Relaxed structures from a DFT study of F on O's site in PbZrO3 (Pbam)

They can include metastable forms and reference structures, such as a clean host or a free molecule. Learned potentials proposed many of the starting structures, and made any amorphous part.

A periodic cell (1 F, 47 O, 16 Pb and 16 Zr atoms, charge -2, net moment 1 μB), relaxed in DD-RSH-CAM with forces of up to 0.12 eV/Å left:
80
Lattice="-5.9157 0 8.2202 5.9157 0 8.2202 0 11.8259 0" pbc="T T T"
O 0.233 2.839 2.024
Zr -1.446 7.351 2.032
O 0.086 0.1 2.147
Zr 1.44 4.553 2.05
O -0.063 5.888 2.122
O -0.212 8.988 2.248
Pb 1.169 1.623 3.803
Pb -1.875 4.31 3.982
O -1.248 1.709 4.082
O 1.624 4.183 4.102
O -1.749 7.664 4.133
O 1.375 10.218 4.114
Pb -1.12 10.041 4.151
Pb 1.792 7.478 4.341
O 2.953 5.9 5.813
O -2.971 0.053 5.881
O -2.917 5.865 6.011
O 0.063 5.987 6.047
Zr -1.528 1.394 6.096
O -0.21 9 6.066
O 2.971 0 6.154
Zr 4.354 1.409 6.187
O -2.802 3.02 6.24
O 3.186 3.134 6.199
Zr 1.384 4.47 6.158
Zr -1.473 7.304 6.19
O 2.667 8.634 6.202
Zr -4.363 10.42 6.154
Zr 1.541 10.438 6.172
O 0.025 0.008 6.25
O 0.145 2.902 6.379
O -3.138 8.812 6.444
O -1.36 1.581 8.22
Pb 1.007 1.619 8.215
O 4.642 1.636 8.22
Pb -4.781 1.786 8.216
Pb -1.813 3.991 8.209
O -4.274 4.286 8.219
Pb 4.087 4.303 8.218
O 1.784 4.54 8.219
O 4.054 6.999 8.219
O -1.331 7.55 8.221
Pb 1.712 7.644 8.221
Pb -4.341 7.767 8.225
Pb -1.175 10.017 8.219
Pb 5.04 9.998 8.219
O 1.276 10.099 8.222
F -3.701 11.001 8.222
O -3.133 8.817 9.998
O 0.146 2.9 10.063
O 0.022 0.005 10.199
O -2.799 3.027 10.204
O 3.189 3.136 10.242
O 2.671 8.634 10.24
O 2.969 0.001 10.287
Zr -1.526 1.399 10.341
Zr 4.355 1.406 10.251
Zr 1.382 4.467 10.28
Zr -1.472 7.305 10.252
Zr -4.358 10.425 10.291
Zr 1.539 10.439 10.271
O -2.924 5.873 10.436
O 0.061 5.984 10.394
O -0.206 8.997 10.376
O -2.973 0.06 10.561
O 2.952 5.901 10.624
Pb 1.792 7.48 12.094
O 1.627 4.187 12.336
O -1.748 7.665 12.309
Pb -1.12 10.045 12.287
O 1.373 10.215 12.329
O -1.252 1.716 12.358
Pb -1.877 4.304 12.442
Pb 1.169 1.615 12.639
O -0.221 8.995 14.198
O 0.09 0.108 14.287
O -0.059 5.894 14.318
O 0.23 2.843 14.417
Zr 1.438 4.555 14.385
Zr -1.449 7.349 14.407

A periodic cell (1 F, 47 O, 16 Pb and 16 Zr atoms, charge -3), relaxed in DD-RSH-CAM:
80
Lattice="-5.9157 0 8.2202 5.9157 0 8.2202 0 11.8259 0" pbc="T T T"
O 0.217 2.875 2.021
Zr 1.44 4.551 2.038
O -0.015 5.959 1.992
O 0.127 0.167 2.174
O -0.191 9.039 2.306
Pb 1.16 1.586 3.774
Pb -1.896 4.347 4.005
O -1.236 1.686 4.083
O 1.599 4.23 4.094
O -1.707 7.671 4.102
Pb -1.142 10.023 4.147
O 1.382 10.277 4.127
Pb 1.841 7.435 4.345
O 2.973 5.896 5.782
O -2.966 0.05 5.9
O -2.888 5.858 5.939
Zr -1.534 1.398 6.085
O 0.08 6.007 6.072
O -0.216 9.022 6.064
Zr -4.377 10.4 6.146
Zr 4.345 1.41 6.194
O -2.807 3.032 6.2
O 3.159 3.123 6.174
Zr 1.386 4.457 6.157
Zr -1.473 7.319 6.177
O 2.667 8.628 6.216
Zr 1.539 10.432 6.172
O 2.975 11.818 6.176
O 0.043 0.044 6.311
Zr 4.471 7.39 6.301
O 0.116 2.926 6.388
O -3.131 8.811 6.384
O -1.395 1.61 8.22
Pb 0.995 1.563 8.218
O 4.648 1.616 8.22
Pb -4.814 1.766 8.216
Pb -1.78 3.976 8.212
O -4.231 4.265 8.218
Pb 4.089 4.355 8.221
O 1.769 4.537 8.22
O 3.837 6.747 8.218
Pb -4.366 7.64 8.222
O -1.305 7.578 8.221
Pb 1.625 7.591 8.222
Pb 5.133 9.79 8.22
Pb -1.181 10.022 8.221
O 1.266 10.105 8.22
F -3.732 10.968 8.221
O 0.041 0.042 10.129
O 0.116 2.925 10.054
Zr 4.472 7.387 10.139
O -3.125 8.816 10.055
Zr 4.345 1.408 10.245
O -2.805 3.036 10.241
O 2.669 8.63 10.225
O 3.162 3.125 10.266
Zr 1.385 4.456 10.282
Zr -1.473 7.319 10.265
Zr -4.374 10.402 10.297
Zr 1.538 10.433 10.269
O 2.972 11.82 10.265
Zr -1.533 1.401 10.354
O 0.079 6.006 10.37
O -0.213 9.021 10.377
O -2.968 0.054 10.541
O -2.892 5.863 10.504
O 2.971 5.897 10.653
Pb 1.841 7.439 12.093
O 1.601 4.231 12.345
O -1.708 7.673 12.34
Pb -1.144 10.025 12.291
O 1.379 10.278 12.315
O -1.235 1.686 12.357
Pb -1.897 4.347 12.429
Pb 1.162 1.584 12.668
O -0.198 9.045 14.135
O 0.13 0.171 14.27
O 0.215 2.878 14.419
Zr 1.438 4.554 14.399
O -0.013 5.963 14.446

A periodic cell (1 F, 47 O, 16 Pb and 16 Zr atoms, net moment 1 μB), relaxed in DD-RSH-CAM with forces of up to 0.12 eV/Å left:
80
Lattice="-5.9157 0 8.2202 5.9157 0 8.2202 0 11.8259 0" pbc="T T T"
O 0.03 11.804 1.686
Zr 1.424 4.482 2.04
Zr -1.373 7.341 2.009
O -0.223 9.058 1.973
O 0.216 2.822 2.13
O 0.009 5.905 2.148
Pb -1.901 4.433 4.011
O -1.246 1.456 4.119
Pb 1.162 1.817 4.111
O 1.659 4.136 4.121
O -1.657 7.711 4.097
Pb -1.275 10.045 4.122
O 1.15 10.372 4.135
Pb 1.921 7.363 4.192
O 2.945 5.927 5.832
O -2.962 5.939 5.971
O 0.029 5.924 6.037
Zr -1.594 1.423 6.135
O 2.93 0.043 6.242
Zr 4.403 1.43 6.152
O 0.244 2.786 6.165
Zr 1.449 4.51 6.167
Zr -1.431 7.287 6.152
O 2.779 8.752 6.196
O -0.254 9.053 6.181
Zr 1.561 10.4 6.169
O -2.765 3.064 6.255
O 3.158 3.07 6.281
O -2.884 11.727 6.344
O 0.001 0.013 6.485
O -3.042 8.87 6.458
Pb -1.401 10.269 7.806
Pb 1.109 1.519 7.968
Pb 4.13 4.112 8.137
Pb -4.097 7.607 8.081
Pb -4.794 1.41 8.235
O -1.265 1.721 8.227
O 4.622 1.746 8.236
Pb -1.822 4.119 8.179
O -4.174 4.486 8.235
O 1.726 4.467 8.223
O -1.646 7.297 8.221
O 4.153 7.313 8.221
Pb 1.809 7.743 8.193
O 1.406 10.117 8.222
F -4.448 10.277 8.252
Pb 4.625 10.425 8.521
O -3.041 0.103 10.144
O -3.179 8.719 10.095
O 3.106 11.717 10.09
O -2.721 3.139 10.242
Zr 1.401 4.5 10.236
Zr -1.42 7.389 10.241
O 2.731 8.655 10.185
O 0.028 0.034 10.287
Zr -1.541 1.428 10.266
Zr 4.385 1.465 10.291
O 3.16 3.086 10.284
Zr 1.475 10.449 10.252
O 0.166 2.904 10.399
O 0.036 5.97 10.413
O -0.144 8.982 10.429
Zr -4.302 10.377 10.424
O 2.979 5.91 10.618
O -2.93 5.916 10.67
Pb 1.792 7.529 12.03
Pb -1.823 4.413 12.209
Pb -1.346 10.142 12.16
O -1.296 1.506 12.342
Pb 1.089 1.839 12.267
O 1.683 4.193 12.34
O 1.764 10.201 12.301
O -1.65 7.717 12.359
Zr 1.415 10.357 14.229
O 0.183 2.846 14.329
Zr 1.398 4.494 14.392
O -0.048 5.865 14.365
Zr -1.352 7.386 14.413
O 0.042 8.842 14.602
O 0.073 0.033 14.725

A periodic cell (48 O, 16 Pb and 16 Zr atoms), relaxed in DD-RSH-CAM:
80
Lattice="-5.9157 0 8.2202 5.9157 0 8.2202 0 11.8259 0" pbc="T T T"
O -0.005 11.823 1.829
Zr 1.411 4.488 2.019
Zr -1.398 7.343 2.018
O 0.214 2.838 2.117
O -0.016 5.897 2.133
O -0.218 8.993 2.092
Pb 1.162 1.809 4.002
Pb -1.871 4.386 3.977
Pb -1.155 10.004 4.04
O -1.234 1.51 4.113
O 1.65 4.153 4.114
Pb 1.892 7.416 4.099
O -1.65 7.665 4.11
O 1.223 10.315 4.118
O -2.944 5.899 5.933
O 2.942 5.931 5.874
Zr -1.556 1.438 6.122
Zr 4.367 1.433 6.133
O 0.018 5.926 6.097
Zr -4.369 10.382 6.128
Zr 1.559 10.391 6.129
O 0.232 2.799 6.203
Zr 1.433 4.51 6.162
Zr -1.446 7.295 6.157
O 2.736 8.742 6.219
O -0.248 9.037 6.183
O 2.938 0.017 6.254
O -2.761 3.055 6.253
O 3.158 3.069 6.257
O -3.131 8.78 6.295
O -2.935 11.805 6.272
O -0.002 11.823 6.503
Pb 1.106 1.537 8.021
Pb -1.136 10.279 7.981
Pb -4.816 1.529 8.065
Pb 4.844 10.307 8.139
O -1.303 1.718 8.233
O 4.618 1.734 8.231
Pb -1.81 4.081 8.18
Pb 4.118 4.083 8.182
O -4.182 4.423 8.226
O 1.727 4.436 8.222
O -1.705 7.386 8.226
O 4.17 7.398 8.222
Pb -4.092 7.747 8.193
Pb 1.798 7.737 8.181
O -4.62 10.105 8.235
O 1.304 10.09 8.224
O -0.003 11.819 10.14
Zr 1.404 4.473 10.238
Zr -1.417 7.348 10.245
O 2.968 11.813 10.241
O -2.974 0.019 10.28
Zr -1.524 1.391 10.276
Zr 4.385 1.393 10.275
O -2.729 3.109 10.278
O 3.192 3.116 10.274
O -3.159 8.736 10.252
O 2.719 8.703 10.272
Zr -4.371 10.419 10.288
Zr 1.516 10.442 10.263
O 0.197 2.855 10.36
O 0.014 5.923 10.389
O -0.174 8.954 10.386
O -2.951 5.907 10.631
O 2.954 5.917 10.628
Pb 1.831 7.459 12.115
Pb -1.856 4.373 12.189
Pb -1.135 10.015 12.243
O -1.24 1.527 12.344
Pb 1.139 1.813 12.261
O 1.662 4.163 12.34
O -1.657 7.667 12.348
O 1.258 10.305 12.337
O 0.232 2.807 14.408
Zr 1.43 4.517 14.387
O -0.008 5.902 14.355
Zr -1.405 7.321 14.396
O -0.211 9.01 14.405
O 0.007 0.006 14.726
